WHfSTe3 (P3m1, #156)
functional: LDA
calculated band gap E_g: 0.0 eV

SiC (P-6m2)
functional: PBEsol
mean atomic volume: 11 Å3/atom
observed: SiC (R3m): volume = 10.36 Å³/atom (diffraction)

MgSc2SiO6 (P-6m2, #187), keeping the MgIn2SiO6 lattice
functional: HSE06
calculated band gap E_g: 3.1 eV

potassium bismuth oxide (KBiO2) (R-3m, #166)
functional: MACE-MPA-0 (machine-learned potential)
mean atomic volume: 18 Å3/atom
observed: KBiO2 (C2/c): volume = 18.92 Å³/atom (diffraction)